Simulation summary

Crystal, Symmetry, Theory, Calculated band gap Eg [eV], expt.
monoclinic C4H5N9Zn, #14, HSE06, 5.62, -
hexagonal TiSnSe2, #194, HSE06, 0.00, -
cubic Na3TcF8, #221, HSE06, 4.24, -
LiOsF6, R-3, HSE06, 3.60, -
monoclinic TiV3O9, #9, HSE06, 1.43, -
triclinic C13H8ClF2NO, #2, HSE06, 3.80, -
Na2CdAcF8, Pmmm, HSE06, 0.00, -
tetragonal lithium indium oxide, #141, HSE06, 3.39, "optical gap 4.0 eV (from a Tauc plot, at an unstated temperature, by diffuse reflectance, on a powder)"